At the r²SCAN level, Ag5La6 in Immm, #71 shows a volume of 29 Å³/atom. According to r²SCAN, NaBi3O2(AsO4)2 in P1 has a volume of 15 Å³/atom. At the r²SCAN level, Sc3AuAl2 in P4/mmm shows a volume of 19 Å³/atom. At the r²SCAN level, AgAlLaMg in F-43m, #216 shows a volume of 23 Å³/atom. According to r²SCAN, IrLa2Sn2 in C2/m, #12 has a volume of 28 Å³/atom. At the r²SCAN level, GaSnZr2 in P21/m, #11 shows a volume of 21 Å³/atom. At the r²SCAN level, Au3Ca2Cu in Fmmm, #69 shows a volume of 22 Å³/atom. At the r²SCAN level, Co2ScTiZr2 in Ibam, #72 shows a volume of 18 Å³/atom. According to r²SCAN, LaNNiZn in P4/nmm, #129 has a volume of 16 Å³/atom. At the r²SCAN level, Bi2O8RuY in Cmmm, #65 shows a volume of 14 Å³/atom. At the r²SCAN level, Al2AuTi3 in P4/mmm, #123 shows a volume of 16 Å³/atom. At the r2SCAN+U level, AgBr6LiNp in P-31c, #163 shows a volume of 30 Å³/atom. At the r²SCAN level, Ga3TaZn3 in R-3m, #166 shows a volume of 17 Å³/atom. At the r²SCAN level, Au6HfPd in C2/m, #12 shows a volume of 17 Å³/atom. At the r2SCAN+U+rVV10 level, InVCl4 in C2/c shows a volume of 26 Å³/atom. At the r2SCAN+rVV10 level, SiTeV in P4/nmm, #129 shows a volume of 19 Å³/atom. At the r²SCAN level, Pd6InGa in P4/mmm shows a volume of 15 Å³/atom. At the r²SCAN level, Au3Sb4Tm3 in I-43d, #220 shows a volume of 24 Å³/atom. According to r²SCAN, AuCuMgPd in F-43m, #216 has a volume of 15 Å³/atom. At the r2SCAN+U level, O8Ra3Ti3 in P-1, #2 shows a volume of 15 Å³/atom. According to r2SCAN+rVV10, K2PuTe4Y in P2/m, #10 has a volume of 36 Å³/atom. At the r²SCAN level, Rh7Pt5 in C2/m shows a volume of 14 Å³/atom. According to r²SCAN, Na3AuO3 in P42/mnm has a volume of 14 Å³/atom. According to r²SCAN, Ca5Mg3 in I4/mcm, #140 has a volume of 35 Å³/atom. At the r²SCAN level, Sc3Rh5B2 in P4/mbm shows a volume of 14 Å³/atom. In experiments on Sc3Rh5B2 (P4/mbm), the volume is 13.68 Å³/atom (diffraction). At the r²SCAN level, BaGaMg2Ru in P4/mmm, #123 shows a volume of 25 Å³/atom. According to r²SCAN, IrLaZn11 in C2/m, #12 has a volume of 16 Å³/atom. According to r²SCAN, IO6PtTl in P312, #149 has a volume of 16 Å³/atom. According to r²SCAN, Sr5PtAg2 in C2/c has a volume of 36 Å³/atom. At the r²SCAN level, Ca4AgIn12 in Im-3m shows a volume of 26 Å³/atom. According to r2SCAN+U, AlCa2MoO5 in Cc, #9 has a volume of 13 Å³/atom. At the r2SCAN+rVV10 level, Cl5LiPuRb in C2/c, #15 shows a volume of 30 Å³/atom.